Simulation summary

PET-OMAD-S (machine-learned potential) gives Ca2HgNAs [P4/mmm, no. 123] a volume of 20 Å3/atom.
PBEsol gives MnGaGe [P4/nmm] (-0.8% uniaxial strain along [100]) a volume of 14 Å3/atom.
r2SCAN gives Zn2CdS2Se [P3m1, no. 156] a volume of 18 Å3/atom.
r2SCAN+D3(BJ) gives Bi3InSe6 [R3m, no. 160] a volume of 28 Å3/atom.
PET-OMat-S (machine-learned potential) gives Ba3La [Cmmm] a volume of 55 Å3/atom.
PET-OMat-S (machine-learned potential) predicts that SbAlF6 [R-3, no. 148] has a volume of 15 Å3/atom.
LDA gives LaYGaAl [F-43m, no. 216] a volume of 24 Å3/atom.
HSE06 predicts that RbKBr2F2 [Cmcm] has a volume of 26 Å3/atom.
r2SCAN gives MgCu2SiSSe3 [Cm, no. 8] a volume of 21 Å3/atom.
PET-OMat-S (machine-learned potential) predicts that PbMoF6 [R-3, no. 148] has a volume of 21 Å3/atom.
BEEF-vdW predicts that Nb5Pt3 [Cmmm, no. 65] has a volume of 17 Å3/atom.
PBEsol predicts that elpasolite Cs2KScCl6 has a volume of 32 Å3/atom.
HISS predicts that Cu5AgSi [P4/mmm, no. 123] (remark: doubtful: it relaxed to a cell whose proportions differ from the given one's by over 8%) has a volume of 14 Å3/atom.
PBEsol gives CsMgN3O6 [R3, no. 146] a volume of 13 Å3/atom.
Experimentally, TiSi2 (Fddd) has a volume of 14.14 Å³/atom (diffraction). PET-MAD-S 1.6 (machine-learned potential) gives C40 TiSi2 [P6222] a volume of 14 Å3/atom.
HSE06 predicts that CaLaIrCu [Amm2, no. 38] has a volume of 24 Å3/atom.